rock-salt LaN, -1.2% [001] uniaxial strain
functional: MACE-MPA-0 (machine-learned potential)
volume: 19 Å³/atom
experimental value: unstrained LaN (Fm-3m): volume 18.30 Å³/atom (diffraction)

ordered Hf0.5Ti0.5N (space group No. 12)
functional: PET-MAD-S 1.6 (machine-learned potential)
frequency of the lowest Γ-point optical mode (negative values denote imaginary frequencies): 123.3 cm-1

Ba2TiSi2O8 (space group P4bm), +4.5% biaxial strain in the (001) plane
functional: DFT-r2SCAN
ε_zz (z normal to the (001) plane): -4.452 %

SrCo2 (space group Fd-3m), on the lattice of SrRh2
functional: DFT-r2SCAN
DOS near E_F (about ±0.2 eV): 0.984 states/eV per atom
spin polarisation near the Fermi level: -75.71 %
maximum local spin moment: 1.818 μB

Sn2SSe3 (space group P-3m1), P-3m1 order with 25% unlike pairs
functional: PBE+D3(BJ)
computed band gap: 0.5 eV

YGa4N5 (space group No. 71)
functional: DFT-PBE
mass density: 6.678 g/cm3
nearest-neighbor distance averaged over all atoms: 2.119 Å
lattice parameter along the a axis: 3.094 Å
length of lattice vector b: 4.561 Å
c-axis lattice parameter: 15.43 Å
average Ga-site bond length (6 nearest neighbors): 2.194 Å

ordered Cs0.5Rb0.5Br (space group No. 164)
functional: DFT-r2SCAN
remark: without LO-TO splitting
ω_max(Γ): 90 cm-1

YHg (space group No. 221)
functional: DFT (LDA)
elastic stiffness c44: 39.79 GPa
ν_H: 0.350
longitudinal acoustic velocity (polycrystalline average): 3.464 km s⁻¹
aggregate shear-wave velocity V_S: 1.665 km s⁻¹
Debye temperature from elastic constants: 194.2 K

HfNbN2 (space group No. 123)
functional: PET-MAD-S 1.6 (machine-learned potential)
volume: 11 Å³/atom

Au4InBi (space group No. 146), +1.5% [0001] uniaxial strain
functional: DFT-PBEsol
lattice parameter along the a axis: 5.523 Å
c-axis lattice parameter: 13.77 Å
mass density: 15.23 g/cm3
nearest-neighbor distance averaged over all atoms: 2.871 Å
d_min(In–first shell): 2.990 Å
distance from In to its farthest first-shell neighbor: 3.512 Å

cubic SrTiO3, +1.5% equibiaxial strain in (001)
functional: PET-OMat-S (machine-learned potential)
remark: without LO-TO splitting
ω_max(Γ): 508 cm-1
experimental value: unstrained SrTiO3 (cubic perovskite, Pm-3m): highest zone-centre phonon 544 cm⁻¹ (single crystal, 300 K, infrared ellipsometry)

ordered Al0.5Ga0.5P (space group No. 156)
functional: DFT-PBEsol
formation energy from the elements: -0.5 eV per atom

CuAu-ordered Ga2SbAs (space group P-4m2), +1% biaxial strain in the (001) plane, other dimensions held
functional: DFT-PBE
strain energy: 1.688 meV/atom
average in-plane stress (σ_xx + σ_yy)/2 (tensile > 0): 1.126 GPa

RhCo (space group No. 156)
functional: DFT-PBEsol
total magnetic moment per atom: 1.1 Bohr magnetons per atom

HfZr4N5 (space group I4/m)
functional: DFT-PBEsol
volume: 12 Å³/atom

WMoS3Se (space group Cm), -1.5% biaxial strain in the (100) plane
functional: HSE06@PBE
computed band gap: 1.3 eV